Computed values

| Compound | Space group | Case | experiment | Theory | Volume per atom [Å3/atom] |
|---|---|---|---|---|---|
| zincblende gallium monoarsenide | - | - | volume 22.59 Å³/atom (diffraction) | r²SCAN | 22.8 |
| hcp elemental ruthenium | - | - | volume 13.55 Å³/atom (diffraction) | PET-OMAD-S (machine-learned potential) | 13.3 |
| ordered NaIn0.5Al0.5 | F-43m | - | - | SevenNet-l3i5 (machine-learned potential) | 23.6 |
| Ca3ZnO4 | Pm-3m | - | - | GGA-PBE | 13.3 |
| ZrSi3O8 | P-4m2 | - | - | GGA-PBEsol | 20.0 |
| CoNiSi4 | R-3m | - | - | MACE-MPA-0 (machine-learned potential) | 13.1 |
| Ga4Al3PAs6 | R3m | - | - | CHGNet 0.3.0 (machine-learned potential) | 23.2 |
| ErNdFe12P7 | P-6 | - | - | GGA-PBE | 12.2 |
| alpha-elemental bismuth | - | - | volume 35.39 Å³/atom (diffraction) | GGA-PBE | 36.8 |
| MnFePd6 | Fm-3m | - | - | GGA-PBEsol | 14.1 |
| cubic CsGeCl3 | Pm-3m | - | - | r²SCAN | 29.2 |
| WIr3O8 | C2/m | +0.75% biaxial strain parallel to (100) | - | PET-MAD-S 1.6 (machine-learned potential) | 11.0 |
| K2Sr8Si3S5 | Fmm2 | at 0.5 GPa | - | SevenNet-l3i5 (machine-learned potential) | 29.3 |
| Cd3SeTe2 | P3m1 | -1.2% axial strain in the [0001] direction | - | PET-MAD-S 1.6 (machine-learned potential) | 32.9 |
| AgTaS3 | Amm2 | - | AgTaS3 (Cmc21): volume 18.39 Å³/atom (diffraction) | GGA-PBEsol | 19.0 |
| GeZn2PAs | P4mm | - | - | GGA-PBE | 20.8 |
| Pb2TiSnO6 | Pmm2 | +0.5% biaxial strain parallel to (001) | - | GGA-PBE | 13.8 |
| ScNbFe4 | P-6m2 | at 2.5 gigapascals | - | GGA-PBE | 13.4 |
| ordered Hf0.5Zr0.5S2 | P-4m2 | - | - | r²SCAN | 20.5 |
| WMoS2Se2 | Pm | - | - | PET-OMat-S+D3(BJ) (machine-learned potential) | 18.6 |
| BaSrHfTiO6 | F-43m | - | - | r²SCAN | 13.3 |
| CuCd4As3 | P-6m2 | - | - | PET-OMAD-S (machine-learned potential) | 21.7 |
| cubic SrTiO3 | Pm-3m | +1.5% uniaxial strain along [111] | unstrained SrTiO3 (Pm-3m): volume 11.85 Å³/atom (diffraction) | rigid-ion Morse (force field) | 12.2 |
| tetradymite-type Bi2Se2Te | - | -0.8% axial strain in the [11-20] direction | unstrained Bi2Se2Te (R-3m): volume 29.43 Å³/atom (diffraction) | PBE+D3(BJ) | 29.7 |